DFT results

crystal & symmetry & system & functional & remark & calculated band gap [eV] & observed \\
\hline
YInGa2O6 & R3 & +1% biaxial strain in the (10-10) plane & HSE06@PBE & - & 3.6 & - \\
orthorhombic barium silicide & - & - & LDA & - & 0.7 & band gap 1.3 eV (orthorhombic, BaSi2 type, 300 K, indirect; one of two listed values) \\
tritin tetranitride (Sn₃N₄) & P31c, #159 & - & LDA & - & 0.3 & Sn3N4 (Fd-3m): band gap 1.6 eV (powder, soft X-ray absorption and emission spectroscopy) \\
Mo₆IrAu & Pm3̄, #200 & - & rev-vdW-DF2 & - & 0.0 & - \\
Fe3CoPd3Ni5 & Pmm2 & - & PBE & - & 0.0 & - \\
ordered Hf₀.₅Zr₀.₅N & Pmmn, #59 & -1% biaxial strain in the (001) plane & SCAN & - & 0.0 & - \\
cuprite red copper oxide & - & +4.5% uniaxial strain along [110] & SCAN & - & 0.7 & unstrained Cu2O (cuprite, Pn-3m): band gap 2.1 eV \\
NbMo2CrN4 & P-6m2 & - & PBE & - & 0.0 & - \\
BaPbHf₂O₆ & P4/mmm, #123 & - & HSE03 & - & 4.5 & - \\
As₄Se₄BrClI₂ & - & two-dimensional crystal, +1.5% uniaxial strain along a shortest lattice vector & TPSS & doubtful: the k-points may have missed a band edge, or a crossing of bands & 1.3 & - \\
Ge₂HfSnO₆ & I4/m, #87 & - & HSE06@PBE & - & 2.6 & - \\
InGaAlP₃ & P3m1, #156 & +2.4% shear strain between [1-100] and [0001] & GW (G₀W₀@LDA) & - & 1.6 & - \\
silicon(IV) oxide (SiO₂) & C222₁, #20 & -2% biaxial strain in the (001) plane & HSE06@PBE & - & 7.6 & unstrained SiO2 (amorphous): band gap 8.9 eV (approximate) \\
Zr₂Nb₃C₂N₃ & I4mm, #107 & -1.5% biaxial strain in the (100) plane & r²SCAN & - & 0.0 & - \\
ordered Ge₀.₅Sn₀.₅O₂ & Cmmm, #65 & - & SCAN & - & 1.5 & - \\
elemental selenium (Se) & P3₂21, #154 & at 4.5 GPa & r²SCAN & - & 0.2 & Se (trigonal) at ambient pressure: band gap 1.8 eV (300 K, direct) \\